Hf2Mo2C3 (R3m), neutral C vacancy (site 1 of 3), 28-atom cell | r2SCAN | mean outward relaxation of the nearest neighbours around the defect: -0.050 angstrom | displacement d$_{max}$ of the most displaced host atom: 0.172 angstrom
ordered In$_{0.4}$Ga$_{0.4}$Al$_{0.2}$P (Cm), $\mathrm{Cu_{i}}^{0}$ defect, 30-atom cell | PBEsol | theoretical largest E$_{g}$ near the Fermi energy: 1.130 eV | theoretical highest occupied to lowest unoccupied eigenvalue gap: 0.000 eV
Mo1 S1 Se1 (P$\bar{6}$m2), $\mathrm{S_{Se}}^{0}$ defect, 24-atom cell | HSE06 | theoretical largest E$_{g}$ near the Fermi energy: 1.182 eV | theoretical highest occupied to lowest unoccupied eigenvalue gap: 1.182 eV [expt.: Mo1 S1 Se1 (P3m1): optical gap 1.68 eV (film, 1 layer, photoluminescence)]
ordered BiSbSe$_{0.5}$S$_{1.5}$Te (Pm) | PBE+D3(BJ) | ρ$_{calc}$: 6.574 g cm⁻³ | mean nearest-neighbour (NN) spacing: 2.801 angstrom | a-axis length: 7.101 angstrom | b-axis length: 4.099 angstrom | unit-cell parameter c: 9.762 angstrom | conventional unit-cell parameter β: 104.0 degrees
Ge1 O8 Pb1 Si1 Sn1 (P2) | PBEsol (remark: doubtful) | orientationally averaged effective hole mass (harmonic average): 2.952 mₑ
ordered PbSn$_{0.5}$Ge$_{0.5}$Cl$_{4}$ (Pm) | PBE | orientationally averaged effective hole mass (harmonic average): 2.405 mₑ | highest zone-center phonon frequency of the computed cell: 273.1 1/cm
3R-molybdenum disulphide (R3m), freestanding sheet, 1 layer | HSE06@PBE (remark: doubtful: the step to a band edge, which was taken from another method's bands, may not hold here) | ionization energy: 6.11 eV [expt.: MoS2 (2H monolayer, P63/mmc): ionisation energy 6.02 eV (monolayer, UPS)]
YNbO$_{4}$ (yttrium niobate) (P2/c), (0 0 1)-oriented surface, 7.9 Å film | SevenNet-l3i5 (machine-learned potential) | surface energy per unit area: 0.78 J/m^2